DFT results

Pt4SiGe3 (space group Pm) | PET-OMat-S (machine-learned potential) | transverse acoustic velocity vT in polycrystalline form: 1.858 km/s | elastic-constant Debye temperature TD: 245.0 K
orthorhombic ordered Sn0.75Ge0.25O2 (space group Pmmm), phosphorus on the oxygen site (P_O) (site 1 of 4), 1 out of 16 | r²SCAN | lattice parameter a: 3.243 Å | cell length b: 6.658 Å | unit cell dimension c: 6.773 Å | avg. dopant–NN distance (3 neighbors): 2.348 Å | lattice volume change on a per-atom basis: 6.172 %
(001)-oriented monoclinic BaTeO3 surface (space group P21/m), 6.8 Å thick film | DFT-LDA | calculated lowest direct bandgap: 3.784 eV [observed: bulk BaTeO3 (P21/m): smallest direct gap = 3.8 eV (powder, diffuse reflectance)]
monoclinic ordered Sn0.125Ge0.625Si0.25 (space group Cm), indium on the germanium site (In_Ge) (site 2 of 3), doped with 20% indium | GGA-PBE | lattice parameter a: 8.246 Å | cell length b: 8.406 Å | unit cell dimension c: 7.166 Å | avg. dopant–NN distance (4 neighbors): 2.681 Å | lattice volume change on a per-atom basis: 5.624 %
trigonal ordered Mg0.25Hg0.75S (space group P3m1) | GGA-PBE | heat of formation: -0.4 eV/atom
monoclinic CsSbS2 (space group P21/c), chlorine on the sulfur site (Cl_S) (6-fold site), doped with 6.25% chlorine | HSE06@PBE | calculated HOMO-LUMO energy gap ΔEHL: 1.328 eV | total magnetization of the cell: 1 μ_B | maximum local spin moment: 0.260 μ_B
MnPS3 (space group C2/m), sheet, 2 layers | DFT-LDA (remark: not the ground state) | vacuum work function: 5.3 eV [observed: MnPS3 (layered MPS3 structure, C2/m): work function = 5.45 eV (few layers, 13 layers, (001) face, ARPES secondary electron cutoff)]
(110)-oriented zincblende Si0.5Ge0.5 surface, 3.9 Å thick hydrogen-passivated film | GGA-PBEsol | E_vac − E_VBM: 5.0 eV
In2B (space group Pnnm), (001) surface, 9.5 Å film | GGA-PBE | electronic density of states near the Fermi level (within about 0.2 eV): 0.425 states/eV per atom
tetragonal Hf3CN2 (space group I4/mmm) | PET-OMAD-S (machine-learned potential) | minimum optical phonon frequency ω_min at the Γ point (imaginary modes negative): 125.5 1/cm
rhombohedral Sb2Se3, two-dimensional crystal, 3L | HSE06+D3(BJ) | calculated bandgap: 0.3 eV [observed: bulk Sb2Se3 (Pnma): band gap = 1.2 eV (300 K)]
CdSnS3 (space group R-3), Bi substituting for Cd, 1 in 6 | GGA-PBE | lattice parameter a: 6.676 Å | unit cell dimension c: 18.25 Å | avg. dopant–NN distance (3 neighbors): 2.784 Å | lattice volume change on a per-atom basis: 2.670 %